r²SCAN gives Ti2CdN (P-3m1) a cell volume per atom of 14 Å³ per atom.
r²SCAN predicts that HfTaNbC3 (Imm2) has a cell volume per atom of 12 Å³ per atom.
r²SCAN+rVV10 predicts that Pb26BeS27 (I4/mmm) has a cell volume per atom of 26 Å³ per atom.
r²SCAN predicts that Ga7Se10 (R32) has a cell volume per atom of 26 Å³ per atom.
r²SCAN gives La2GaN2 (P4/nmm) a cell volume per atom of 18 Å³ per atom.
r²SCAN+rVV10 gives Cs2MnSe2 (Ibam) a cell volume per atom of 36 Å³ per atom. In the lab, it shows a volume of 36.33 Å³/atom (diffraction).
r²SCAN predicts that HfTa (Cmmm) has a cell volume per atom of 20 Å³ per atom.
r²SCAN gives NbGaGe (Cmcm) a cell volume per atom of 16 Å³ per atom.
r²SCAN predicts that NaNb4C3As2 (R-3m) has a cell volume per atom of 14 Å³ per atom.
r²SCAN+U predicts that MgNi2O4 (Imma) has a cell volume per atom of 10 Å³ per atom.
r²SCAN predicts that Rh7CuGe8 (Pm) has a cell volume per atom of 15 Å³ per atom.
r²SCAN gives NaV2O5 (P-1) a cell volume per atom of 13 Å³ per atom. In experiments on NaV2O5 (Pmmn), the volume is 12.12 Å³/atom (diffraction).
r²SCAN predicts that MgNi5Ge3 (P63/mcm) has a cell volume per atom of 12 Å³ per atom.
r²SCAN gives MgZn2-type ScFe2 a cell volume per atom of 15 Å³ per atom. When ScFe2 (Fd-3m) is measured, the volume is 14.53 Å³/atom (diffraction).
r²SCAN gives Fe3Se4 (Fd-3m) a cell volume per atom of 20 Å³ per atom. Experimentally, Fe3Se4 (C2/m) has a volume of 17.70 Å³/atom (diffraction).
r²SCAN gives ordered Ga1.125Al0.875O3 (R3) a cell volume per atom of 9 Å³ per atom.
r²SCAN gives AgMn2Si2Te6 (P-31c) a cell volume per atom of 28 Å³ per atom.
r²SCAN+rVV10 predicts that TlCl3 (Pnnm) has a cell volume per atom of 26 Å³ per atom.
r²SCAN gives Hf2TaC3 (P-3m1) a cell volume per atom of 12 Å³ per atom.
r²SCAN+rVV10 predicts that Ag2WS4 (I-42m) has a cell volume per atom of 24 Å³ per atom.
r²SCAN+U+rVV10 predicts that Cu13O7 (P-1) has a cell volume per atom of 13 Å³ per atom.
r²SCAN gives ScHf2PtGeSi (Cmcm) a cell volume per atom of 18 Å³ per atom.
r²SCAN+rVV10 predicts that KBaPdTaO6 (R3m) has a cell volume per atom of 13 Å³ per atom.
r²SCANh predicts that Ag14RhI3F12 (C2/m) has a cell volume per atom of 16 Å³ per atom.
r²SCAN+rVV10 predicts that BaPd3O7 (R-3) has a cell volume per atom of 15 Å³ per atom.
r²SCAN gives PtCd (P213) a cell volume per atom of 18 Å³ per atom.
r²SCAN gives hexagonal La2O3 a cell volume per atom of 16 Å³ per atom. In the lab, La2O3 (Ia-3) shows a volume of 18.62 Å³/atom (diffraction).
r²SCAN predicts that ScPaHf23Si7O64 (P1) has a cell volume per atom of 11 Å³ per atom.
r²SCAN predicts that LiCa2AlSi2 (Pmc2_1) has a cell volume per atom of 21 Å³ per atom.
r²SCAN predicts that ZnSc4Hf(AsO4)6 (Cm) has a cell volume per atom of 13 Å³ per atom.
r²SCAN+rVV10 gives Cs2Pd4Al3Ge2 (P-3m1) a cell volume per atom of 25 Å³ per atom.
r²SCAN predicts that Rb3La2AuS4 (P2_1/m) has a cell volume per atom of 33 Å³ per atom.